Calculated properties

Crystal	Space group	System	measured	Method	Atomic volume [Å³ per atom]
In2Ga2As3Sb	R3m	-	-	PBEsol	26.9
wurtzite lithium chloride	-	-	LiCl (Fm-3m): volume = 17.00 Å³/atom (diffraction)	r2SCAN	20.4
hexagonal cadmium telluride	-	-	CdTe (F-43m): volume = 34.01 Å³/atom (diffraction)	PBEsol	34.3
YInN<sub>2</sub>	I4<sub>1</sub>/amd, No. 141	-	-	PET-OMat-S+D3(BJ) (machine-learned potential)	13.6
MgZn<sub>2</sub>O<sub>3</sub>	Cm, No. 8	-	-	PET-OMat-S (machine-learned potential)	12.3
MnFePtNi9	P4mm	-2.4% biaxial strain in the (110) plane	-	MACE-MPA-0 (machine-learned potential)	11.3
NiGaZn<sub>2</sub>	P4/mmm, No. 123	+0.5% biaxial strain in the (001) plane	-	PBE	14.5
PtNi<sub>3</sub>Ge<sub>4</sub>	P4/mmm, No. 123	at 15 GPa	-	PET-OMat-S (machine-learned potential)	12.7
CuPd5P2As2	Fmm2	+2.4% biaxial strain in the (010) plane	-	PET-OMat-S (machine-learned potential)	18.3
Ba<sub>2</sub>ScTaO<sub>6</sub>	Pmm2, No. 25	-3% biaxial strain in the (010) plane	-	PBEsol	13.3
gallium phosphide	R-3m, No. 166	-	GaP (F-43m): volume = 20.24 Å³/atom (diffraction)	PET-OMat-S (machine-learned potential)	21.1
scandium tantalate	Cmc2<sub>1</sub>, No. 36	-	-	r2SCAN	12.7
hexagonal-diamond germanium	P6<sub>3</sub>/mmc, No. 194	-	Ge (Fd-3m): volume = 22.64 Å³/atom (298 K, diffraction)	PBEsol	23.0
ordered InP<sub>0.25</sub>As<sub>0.75</sub>	Pc, No. 7	-	-	LDA	26.5
In<sub>2</sub>GaSb<sub>3</sub>	I-4m2, No. 119	-	-	MACE-MPA-0 (machine-learned potential)	33.9
Cu<sub>2</sub>GaAlO<sub>4</sub>	P-3m1, No. 164	+1% uniaxial strain along [11-20]	-	LDA	10.2
Ti<sub>2</sub>P<sub>4</sub>S	P-6m2, No. 187	-	-	PW91	22.1
zirconium nitride	P6<sub>3</sub>/mmc, No. 194	-0.5% biaxial strain in the (11-20) plane	unstrained ZrN (Fm-3m): volume = 11.99 Å³/atom (diffraction)	PET-MAD-S 1.6 (machine-learned potential)	11.9
orthorhombic zinc silicon nitride	-	at 5 GPa	-	PET-OMat-S (machine-learned potential)	10.3
niobium phosphide	I4<sub>1</sub>md, No. 109	at 5 GPa	-	PBEsol	15.2
Li2VNbO6	Fm-3m	-	-	PBEsol	11.0
WMoS<sub>2</sub>Se<sub>2</sub>	P-6m2, No. 187	+1% biaxial strain in the (0001) plane	-	PET-OMAD-S+D3(BJ) (machine-learned potential)	17.7
Li<sub>2</sub>SbNbO<sub>6</sub>	R-3, No. 148	+1% uniaxial strain along [11-20]	-	PBEsol	10.6
KNiTiO4	Pnma	-	-	PBE+U	12.7
Ga<sub>2</sub>AlP<sub>3</sub>	P3m1, No. 156	+1% biaxial strain in the (0001) plane	-	PBE	21.3
SiO2	C2	-	SiO2 (P3221): volume = 12.56 Å³/atom (diffraction)	rSCAN	17.0
B2 ruthenium aluminide	Pm-3m, No. 221	-	volume = 13.39 Å³/atom (diffraction)	LDA	12.9
sodium peroxide	P4<sub>2</sub>/mmc, No. 131	-	NaO (P-62m): volume = 12.48 Å³/atom (diffraction)	r2SCAN	15.9
Bi<sub>3</sub>SbTe<sub>6</sub>	Pm, No. 6	+3% biaxial strain in the (001) plane	-	GFN1-xTB (tight binding)	30.8
TiWN	P31m, No. 157	-2.4% biaxial strain in the (0001) plane	-	PBE	11.9
aluminum nitride	-	+2% uniaxial strain along [11-20]	unstrained AlN (P63mc): volume = 10.43 Å³/atom (diffraction)	revPBE+D3(BJ)	10.4
ScZrCo<sub>4</sub>	F-43m, No. 216	-	-	PBEsol	12.9